Cu3Au-type Au3Pd by GGA-PBEsol => formation enthalpy -0.08 eV atom⁻¹ [measured: Au3Pd (alloy, Fm-3m): formation enthalpy -32 kJ/mol, or -0.082 eV/atom (298 K, direct reaction calorimetry)]
GdAl2 intermetallic (Fd-3m) by PBE0 => formation enthalpy -0.58 eV atom⁻¹
rutile-type CoF2 by HSEsol => computed energy band gap 4.73 eV
monoclinic LaO4P by PBE0 => static k value 11.9 [measured: static permittivity 11.1 (ceramic, microwave frequency)]
Fe4O5 (Cmcm) by HSE06 hybrid DFT => volume per atom 9.9 Å3/atom [measured: volume 9.94 Å³/atom (diffraction)]
AgBiP2Se6 (R-3) by BLYP (remark: it relaxed far from the starting structure) => volume per atom 53.7 Å3/atom [measured: volume 25.30 Å³/atom (293 K, diffraction)]
TaMn2 intermetallic (P63/mmc) by revPBE => cell parameter a 4.836 Å, cell parameter along the c axis 7.970 Å [measured: a = 4.86, c = 7.94 Å (MgZn2 type (C14))]
rhombohedral GeTe by optB88-vdW => volume per atom 28.4 Å3/atom [measured: GeTe (Fm-3m): volume 27.16 Å³/atom (diffraction)]
hexagonal CW by DFT-LDA => rigidity modulus μ of the isotropic aggregate 304 GPa, isotropic Young's modulus 735 GPa, Poisson's ratio (polycrystalline average) 0.211, elastic stiffness c11 758 GPa, elastic stiffness c12 257 GPa, elastic stiffness c13 197 GPa [measured: shear modulus 304 GPa (polycrystal, ultrasonic velocities to 14 GPa), Young's modulus 637 GPa (nanoindentation), Poisson's ratio 0.22 (hexagonal), C11 720 GPa (single crystal), C12 254 GPa (single crystal), C13 267 GPa (single crystal)]
InNbO4 (P2/c) by vdW-DF2 => volume per atom 13.0 Å3/atom [measured: volume 11.96 Å³/atom (diffraction)]
barium dysprosium copper oxide BaDy2CuO5 (Pnma) by PBE0 (remark: 4f moments left out) => m_spin(Cu) 0.71 Bohr magnetons
MoF5 (C2/m) by rev-vdW-DF2 => m_spin(Mo) 0.43 Bohr magnetons
tin fluoride SnF4 (I4/mmm) by vdW-DF-cx => volume per atom 13.8 Å3/atom [measured: volume 13.01 Å³/atom (diffraction)]
vacancy-ordered double perovskite Cs2I6Sn by BLYP (remark: without LO-TO splitting) => highest-frequency Γ mode without LO–TO splitting 133 cm⁻¹
ZnAl2O4 spinel (Fd-3m) by HSE06 hybrid DFT => rigidity modulus μ of the isotropic aggregate 111 GPa, isotropic Young's modulus 283 GPa, Poisson's ratio (polycrystalline average) 0.277, elastic stiffness c11 305 GPa, elastic stiffness c12 165 GPa, elastic stiffness c13 165 GPa [measured: shear modulus 95.1 GPa (gahnite, Voigt-Reuss-Hill average, Brillouin scattering), Young's modulus 242 GPa (spinel, ceramic, fully dense), C11 295 GPa (spinel, single crystal, 298 K, Brillouin scattering), C12 163 GPa (spinel, single crystal, 298 K, Brillouin scattering)]
cubic O7P2Si (Pa-3) by vdW-DF-cx => cell parameter a 7.685 Å [measured: a = 7.48 Å (K6_1 type)]
demicheleite-(Br) (BiBrS), at the r2SCAN+rVV10 geometry by G0W0 from r2SCAN => computed energy band gap 2.93 eV [measured: band gap 1.88 eV (SbSI type)]
zirconium selenide ZrSe3 (P21/m) by r2SCAN meta-GGA => volume per atom 25.0 Å3/atom [measured: volume 23.89 Å³/atom (diffraction)]
Bi2Fe4O9 (Pbam) by vdW-DF-cx => m_spin(Fe) 3.44 Bohr magnetons, m_spin(O) 0.34 Bohr magnetons [measured: ordered moment 3.73 μB (single crystal, for Fe, 15 K, single-crystal neutron diffraction)]
KCN (Pmmn) by r2SCAN meta-GGA => cell parameter a 4.232 Å, b lattice parameter 6.142 Å, cell parameter along the c axis 5.303 Å [measured: a = 4.192 Å (5 K, neutron powder diffraction, on the paper's own axes)]
cubic SeZn by MS2 => formation enthalpy -0.67 eV atom⁻¹ [measured: formation enthalpy -0.85 eV/atom (298 K, thermochemical tables)]
cesium mercury sulfide Cs2Hg6S7 (P42nm) by r2SCAN-L => volume per atom 28.4 Å3/atom [measured: volume 27.62 Å³/atom (215 K, diffraction)]
lead copper oxide PbCu2O2 (C2/c) by GGA-PBE => cell parameter a 8.253 Å, b lattice parameter 8.483 Å, cell parameter along the c axis 6.093 Å, angle between the a and c axes 132.14 deg [measured: a = 8.223, b = 8.289, c = 6.015 Å (diffraction, on the paper's own axes)]
rutile F2Mg (P42/mnm) by r2SCAN meta-GGA => cohesive energy E_coh 4.99 eV atom⁻¹ [measured: cohesive energy 4.91 eV per atom (heats of formation)]